DFT results

LuO3 (lutetium oxide) (Cmcm, no. 63)
functional: r2SCAN
D(E) averaged from about 0.2 eV below to about 0.2 eV above E_F: 1.060 states/eV per atom

intermetallic TaRhCoZn (I-4m2, no. 119), at 20 GPa
functional: PBEsol
D(E) averaged from about 0.2 eV below to about 0.2 eV above E_F: 0.348 states/eV per atom
mean Fermi velocity ⟨v_F⟩: 5.516 10⁵ m/s

Zr2P2O (C2/m)
functional: PBEsol
D(E) averaged from about 0.2 eV below to about 0.2 eV above E_F: 0.176 states/eV per atom
shear modulus (VRH average): 55.42 GPa
isotropic Young's modulus in the Voigt–Reuss–Hill (VRH) scheme: 138.4 GPa
VRH Poisson's ratio: 0.249
polycrystalline longitudinal sound velocity: 5.887 km s⁻¹
speed of sound (shear waves, polycrystal): 3.405 km s⁻¹

SrCdSi (strontium cadmium silicide) (I-4m2, no. 119)
functional: LDA
D(E) averaged from about 0.2 eV below to about 0.2 eV above E_F: 0.534 states/eV per atom

CSi7 (Amm2, no. 38), -2% biaxial strain in the (010) plane
functional: GFN1-xTB (tight binding)
D(E) averaged from about 0.2 eV below to about 0.2 eV above E_F: 0.168 states/eV per atom
elastic strain energy: 7.888 meV atom⁻¹
mean in-plane stress (negative in compression): -3.200 GPa

Pt (Cmcm, no. 63)
functional: N12
D(E) averaged from about 0.2 eV below to about 0.2 eV above E_F: 1.874 states/eV per atom
mean Fermi velocity ⟨v_F⟩: 3.692 10⁵ m/s
energy relative to fcc: 56.65 meV atom⁻¹

intermetallic Mg2PtPd (P4/mmm, no. 123)
functional: PBEsol
D(E) averaged from about 0.2 eV below to about 0.2 eV above E_F: 0.218 states/eV per atom
mean Fermi velocity ⟨v_F⟩: 11.11 10⁵ m/s
shear modulus (VRH average): 53.46 GPa
isotropic Young's modulus in the Voigt–Reuss–Hill (VRH) scheme: 139.9 GPa
elastic modulus C11: 195.7 GPa
elastic modulus C12: 67.95 GPa

CaMn2P2 (calcium manganese phosphide) (P-3m1, no. 164)
functional: LDA
D(E) averaged from about 0.2 eV below to about 0.2 eV above E_F: 0.737 states/eV per atom
DOS spin polarization near E_F: 10.62 %
maximum site-projected spin moment: 1.957 Bohr magnetons
experiment: ordered moment 4.2 μB (for Mn, give or take 0.5, at a low temperature, by neutron diffraction, on a single crystal)

intermetallic PdAuNiSn (P3m1, no. 156)
functional: LDA
D(E) averaged from about 0.2 eV below to about 0.2 eV above E_F: 0.477 states/eV per atom
mean Fermi velocity ⟨v_F⟩: 4.809 10⁵ m/s

CrB (Cmcm)
functional: HSE06
D(E) averaged from about 0.2 eV below to about 0.2 eV above E_F: 0.378 states/eV per atom
mean Fermi velocity ⟨v_F⟩: 5.442 10⁵ m/s

intermetallic MgTiAgIn (P4mm, no. 99)
functional: vdW-DF
D(E) averaged from about 0.2 eV below to about 0.2 eV above E_F: 0.758 states/eV per atom
mean Fermi velocity ⟨v_F⟩: 3.358 10⁵ m/s

Ru3Ga (Fm-3m)
functional: r²SCAN+SOC
D(E) averaged from about 0.2 eV below to about 0.2 eV above E_F: 0.920 states/eV per atom
maximum site-projected spin moment: 1.670 Bohr magnetons
highest atom-resolved orbital moment m_L in absolute value: 0.060 Bohr magnetons